With PBE0@PBE, we obtain for ordered AlP0.75As0.25 [Cm] a calculated E_g^dir of 3.070 eV.

Calculations on a two-dimensional (2D) nanosheet of platinum(IV) sulfide (PtS2) [P-3m1] (1 layer) with rSCAN yield a calculated E_g^dir of 2.140 eV.

Calculations on a two-dimensional (2D) nanosheet of sodium tetrachlorobismuthate (NaBiCl4) [C2/m] (2 layers) with GGA-PBEsol yield a calculated E_g^dir of 2.835 eV.

Calculations on the (001) face of KNa2SbS4 [I-42m] (11.7 Å film) with HSE06@PBE yield a calculated E_g^dir of 3.324 eV.

Calculations on the (010) face of ordered Sn0.5Ge0.5Te [Cm] (6.4 Å film) with r²SCAN yield a calculated E_g^dir of 0.513 eV.

Calculations on the (11-20) face of ordered AlP0.5As0.5 [R3m] (3.9 Å film) with r²SCAN yield a calculated E_g^dir of 2.533 eV.

Calculations on a sheet of Ge3H with MS2 yield a calculated E_g^dir of 0.819 eV.

With HSE06@PBE, we obtain for a sheet of Hf2SnS6 [C2/m] (1 layer) a calculated E_g^dir of 2.582 eV.

Calculations on the (11-20) face of hexagonal diamond elemental silicon [P6_3/mmc] (9.6 Å film, hydrogen-capped) with HSE06@PBE yield a calculated E_g^dir of 2.262 eV. In experiments on bulk Si (phase not stated), the smallest direct gap is 3.4 eV (4.2 K, at Γ point).

With HSE, we obtain for the (110) face of BaSrBiCl [P4/mmm] (6.6 Å film) a calculated E_g^dir of 1.256 eV.

Calculations on the (100) surface of GeSiO4 [Cmmm] (6.1 Å film) with HSE06@PBE yield a calculated E_g^dir of 5.121 eV.

Calculations on the (11-20) face of ordered ZnS0.25Se0.5Te0.25 [P3m1] (10.2 Å film) with GGA-PBE yield a calculated E_g^dir of 1.580 eV.

With PBE0@PBE, we obtain for the (11-20) surface of Zn2PI [P3m1] (4.0 Å film) a calculated E_g^dir of 4.746 eV.

With HSE06@PBE, we obtain for the (11-20) face of rhombohedral LN [R3c] (7.8 Å film) a calculated E_g^dir of 4.938 eV. As measured, bulk LiNbO3 (R3c) has a smallest direct gap of 4.3 eV (single crystal, 298 K, direct transition).

With LAK, we obtain for Al4GeO8 [C2/m] a calculated E_g^dir of 5.080 eV.

With PBE+D3, we obtain for InGaSeTe [P3m1] a calculated E_g^dir of 0.206 eV.

Calculations on ordered Mg0.5Zn0.5O [I4_1/amd] with HSE06@PBE yield a calculated E_g^dir of 4.387 eV. In the lab, Mg0.5Zn0.5O (alloy, P63mc) shows a band gap of 4.5 eV (film).

With PBE+D3(BJ), we obtain for the (11-20) surface of CaFCl [P63/mmc] (3.9 Å film) a calculated E_g^dir of 5.333 eV.

Calculations on a sheet of Ga2SeS [P3m1] (3 layers) with HSE06@PBE yield a calculated E_g^dir of 2.345 eV.

Calculations on the (100) face of tetragonal strontium titanium oxide (11.1 Å film) with HSE yield a calculated E_g^dir of 4.039 eV. Experimentally, bulk SrTiO3 (perovskite, I4/mcm) has a band gap of 3.26 eV (single crystal, 3 K, optical absorption).

With HSE06@PBE, we obtain for CsLuS2 [R-3m] a calculated E_g^dir of 3.824 eV.

With r²SCAN+D3(BJ), we obtain for SnSeS [P1] a calculated E_g^dir of 1.250 eV.

With GGA-PBEsol, we obtain for the (11-20) face of InBPSb [P3m1] (7.8 Å film) a calculated E_g^dir of 0.959 eV.

Calculations on the (10-10) face of gallium(III) nitride (GaN) (5.6 Å film) with PBE0@PBE yield a calculated E_g^dir of 3.775 eV. Measurements on bulk GaN (P63mc) find a band gap of 3.45 eV (298 K, direct).

Calculations on the (010) face of CdHg2Te3 [Imm2] (20.7 Å film) with GGA-PBE yield a calculated E_g^dir of 0.374 eV.

Calculations on the (11-20) face of GaAlNAs [P3m1] (5.4 Å film) with PBE+D3(BJ) yield a calculated E_g^dir of 0.817 eV.

Calculations on the (100) surface of Li3PS2Se2 [P-421m] (12.3 Å film) with LDA yield a calculated E_g^dir of 1.966 eV.

Calculations on the (100) surface of HfZrO4 [P21] (10.1 Å film) with GGA-PBE yield a calculated E_g^dir of 3.473 eV.

With HSEsol, we obtain for the (010) face of ordered AlP0.2As0.6Sb0.2 [Imm2] (6.1 Å film) (remark: doubtful: the cell's symmetry or starting geometry may have kept it from a lower structure) a calculated E_g^dir of 0.859 eV.

With HSE06@PBE, we obtain for 4H-carborundum [P6_3mc] a calculated E_g^dir of 4.431 eV. In experiments on SiC (cubic, F-43m), the smallest direct gap is 6.0 eV (300 K).

With HSE06@PBE, we obtain for the (001) face of beta-TaNO [P2_1/c] (10.3 Å film) a calculated E_g^dir of 3.161 eV. Experiment gives bulk TaNO (P21/c) a smallest direct gap of 2.67 eV (powder, optical).

With GGA-PBEsol, we obtain for the (11-20) face of SrBiSbO6 [P312] (8.2 Å film) a calculated E_g^dir of 1.024 eV.